When acetic acid adsorbed on β-Si3N4(0001) with 6.0 NH2 and 6.0 NH per nm² (coverage 0.67 per nm², intact) is calculated with RPA@PBEsol//r2SCAN+rVV10 (remark: not checked against measurements), the adsorption energy (negative if bound) is -0.56 eV. When substitutional W on the Pt site at the (111) intrinsic stacking fault in Pt (Fm-3m) is calculated with PBEsol on r2SCAN geometries (remark: not checked against measurements), the E_seg at the site nearest the fault plane, negative for binding is -0.071 eV. When Co lattice-matched in-plane to an Ir(100) substrate (3 monolayers) is calculated with r2SCAN+rVV10, the electron work function is 4.10 eV, the min. distance, first deposited layer to substrate iridium atoms is 2.59 Å, the net Bader charge per atom of the first layer is 0.22 e, the magnitude of the Hirshfeld spin moment per top-layer atom is 2.03 Bohr magnetons and the top-layer d-band center, ε_d − E_F is -1.88 eV. We ran r2SCAN-D4//ωB97X-D3(BJ) on the dissociation of CHClBrI into CHClI and Br in the gas phase (remark: not checked against measurements) and found that its D_0 is 2.35 eV. When an O atom (bonded to 3 In and 1 Zn; 2.76 Å from the defect) at an O vacancy holding one H (charge +1; as H on metal; the missing O was bonded to 3 In and 1 Zn; nearest metals Zn at 1.8 Å, In at 2.1 Å, In at 2.5 Å, In at 2.6 Å and Zn at 3.6 Å) in a-In–Ga–Zn–O with cation ratio In:Ga:Zn = 3:1:2 is calculated with LAK on r2SCAN geometries (remark: such values missed their lab check; a learned potential made the glass; the sign means little, as η is near 1), the NQCC C_Q for ¹⁷O is 1.62 MHz. When the reaction C2H4* → CH2CH* + H* on Ir(111) precovered with 3.9 CH3C per nm² (1.03 nm² cell) is calculated with RPBE//rev-vdW-DF2 (remark: any barrier to entering the layer is left out), the saddle-point energy with respect to the gaseous reactant is 0.42 eV. We ran r2SCAN+rVV10 on the reaction Ru(EtCp)2 → C14H17Ru* + H* (by C-H scission; Ru(EtCp)2 = bis(ethylcyclopentadienyl)ruthenium) at a full inhibitor layer of bis(dimethylamino)dimethylsilane (bound by SiMe2(NMe2)2 → SiC6H17N2* + ½ H2; 2.0 per nm²), less one molecule per cell, on bare Mo(110) slab (1.54 nm² cell) (remark: not checked against measurements; an unconfirmed saddle; the inhibitors move aside, over an unknown barrier) and found that its apparent barrier (transition state vs. separated reactants) is -2.15 eV and its transition-state destabilization by the inhibitor (positive if raised), inhibited minus uninhibited surface at their respective best sites is 0.94 eV. We ran B2GP-PLYP-D3(BJ)//ωB97X-D3(BJ) on gaseous [ZnBr2]2 (name: zinc dibromide dimer) (remark: not checked against measurements) and found that its adiabatic ionization energy is 10.22 eV, its EA_vert is 0.72 eV, its AEA (anion rearranges) is 1.91 eV and its vertical electron detachment energy of the rearranged anion is 3.46 eV. When Li on Ga's site next to a vacancy of N in wurtzite GaN (P63mc) (net spin 1 μB at charge 0 and 0 μB at charge -1, in a metastable form at charge -1) is calculated with DD-r2SCAN + one-dimensional multiphonon theory with HSE06 coupling (remark: one charge is never the lowest (negative U); from an extrapolated curve; near or past the s-wave limit, so it only shows fast capture; such values missed their lab check badly, and real capture can be far faster), the hole trapping cross-section at 300 K, direct multiphonon mechanism, trap charge -1 before capture is 3.7e-15 cm². When N in place of one Si atom in the top plane of the Si-terminated C54-TiSi2(111) surface (axes a < b < c, N relaxes off the site) is calculated with RPBE on rescaled rev-vdW-DF2 geometries (remark: the same calculation in rev-vdW-DF2 missed its lab check on pure metals; the clean surface is partly reconstructed), the substitution energy of N for Si (N referenced to gas-phase NH3 minus 3/2 H2, Si to solid Si) is 0.77 eV. We ran a collision-limit estimate on PBE0-D3(BJ) on the gas-phase reaction [La(SiH3)3]2 → 2 La(SiH3)3 (remark: not checked against measurements; a species has a lower, rearranged form) and found that its upper bound on log10(k∞/s⁻¹) at 200 °C is -17.4, its upper bound on log10(k∞/s⁻¹) at 300 °C is -10.2 and its upper bound on log10(k∞/s⁻¹) at 400 °C is -5.1. When the reaction O-BCl2* + H2O → O-BCl(OH)* + HCl (co-reactant's ligand exchange; following O-H* + BCl3 → O-BCl2* + HCl; the grafted B is bonded to one O of the surface) on α-cristobalite SiO2(101) surface with a single-silanol density of 4.9 nm⁻² (1.63 nm² cell) is calculated with transition-state theory on r2SCAN+rVV10 (remark: this method missed its lab check on barriers), the log10 of the rate in s⁻¹ per unoccupied site for gas-phase reactant at 1 Torr crossing the barrier at 400 °C is 4.7, the log10[k(100 °C)/s⁻¹], starting from the adsorbed state is 8.2, the log10[k(200 °C)/s⁻¹], starting from the adsorbed state is 9.1, the log10[k(300 °C)/s⁻¹], starting from the adsorbed state is 9.6 and the log10[k(400 °C)/s⁻¹], starting from the adsorbed state is 10.0. When the gas-phase dissociative ionization e⁻ + W(CO)4(PF3) → W(CO)3(PF3)⁺ + CO + 2 e⁻ is calculated with r2SCAN-D4//ωB97X-D3(BJ) (remark: not checked against measurements), the 0 K thermochemical threshold energy is 10.44 eV. When the (213) Pt2Si surface (I4/mmm) (outer planes as cut: Pt/Si/Pt/Pt at depths of 0.0/0.3/0.7/1.3 Å, axes: 4.0 × 4.0 × 6.0 Å) is calculated with r2SCAN+rVV10//rev-vdW-DF2 (remark: not checked against measurements), the work function Φ is 5.24 eV. Experimentally, Pt2Si (I4/mmm) has a work function of 5.17 eV (photoemission in ultrahigh vacuum). We ran rev-vdW-DF2//r2SCAN+rVV10 on the reaction 1/2 N2(g) → N(surface) on initially bare Al(111), after adsorbing 4.8 N per nm² (0.83 nm² cell) (remark: r2SCAN+rVV10 missed its lab check; a rebuilt layer, which a real surface needn't reach) and found that its mean energy of reaction for building up this coverage from zero is -1.59 eV and its avg. reaction energy, initial coverage 3.6 nm⁻², final coverage as stated is -1.69 eV. We ran DD-RSH-CAM on interstitial Ni in 3C-SiC (F-43m) (remark: a lower state may be missing; this method missed its lab check on levels) and found that its luminescence band width at 300 K for capture of a hole by the defect with charge 0 is 0.49 eV.